DFT results

| Formula | Space group | System | Theory | Remark | Result | experiment |
|---|---|---|---|---|---|---|
| MoW2V2Ta | No. 38 | - | HSE06 hybrid DFT | - | DOS within ~0.2 eV of E_F 0.650 states/eV per atom | - |
| SrAu2GeSn | No. 44 | - | HSE06 hybrid DFT | - | E_f -0.49 eV atom⁻¹ | - |
| Ti2NiAl3 | R-3m | on the lattice of Ti2PdAl3 | r2SCAN meta-GGA | - | calculated E_gap 0.00 eV | - |
| MoGeO2 | No. 12 | (010) plane strained biaxially by -1% | HSE06 hybrid DFT | doubtful | DOS within ~0.2 eV of E_F 0.267 states/eV per atom; strain-induced change in total energy 2.590 meV per atom | - |
| LaAlTa2O8 | Cmmm | - | HSE06 hybrid DFT | - | ρ_calc 7.297 g cm⁻³; ⟨d_NN⟩ 1.971 angstrom; unit-cell parameter a 6.534 angstrom; b-axis length 7.161 angstrom; c-axis length 6.379 angstrom; ⟨d⟩ from the La site to its 6 NNs 2.340 angstrom | - |
| Sn2Pb3S3Se2 | No. 160 | - | DFT (PBEsol) | - | C44 50.68 GPa; Poisson's ratio (Voigt–Reuss–Hill average) 0.264; longitudinal sound velocity v_l (polycrystalline) 3.755 km s⁻¹; polycrystalline transverse sound velocity 2.126 km s⁻¹; Debye temperature (elastic) 237.9 K | - |
| PtNi | No. 166 | in the unit cell of RuPt | DFT-LDA | - | DOS within ~0.2 eV of E_F 1.769 states/eV per atom; avg. Fermi velocity v_F 2.679 10⁵ m/s; spin polarization ratio near the Fermi energy -66.63 %; largest atomic spin magnetic moment 0.786 μB | unstrained Ni0.5Pt0.5 (alloy, Fm-3m): ordered moment = 0.28 μB (for Ni, magnetic diffuse neutron scattering) |
| Al3B2As5 | No. 44 | - | DFT (PBEsol) | without LO-TO splitting | top zone-centre optical mode 602 cm⁻¹ | - |
| HgO2 | No. 205 | at p = 10 GPa | BEEF-vdW | - | mean atomic volume 13.5 Å³/atom | HgO2 (Pbca) at ambient pressure: volume = 14.62 Å³/atom (diffraction) |
| Te2Se | No. 186 | ε_[1-100] = +2%, uniaxial | rVV10 | doubtful: the gap is so narrow that the bands may be crossed or inverted | calculated E_gap 0.14 eV | - |
| MnSn2O4 | No. 135 | - | DFT (PBEsol) | not the ground state; without LO-TO splitting | top zone-centre optical mode 623 cm⁻¹ | - |
| ScAlN2 | P4/mmm | +2.4% biaxial strain in the (001) plane | SCAN | - | strain-induced change in total energy 15.36 meV per atom; average in-plane stress (σ_xx + σ_yy)/2 (tensile > 0) 9.814 GPa | - |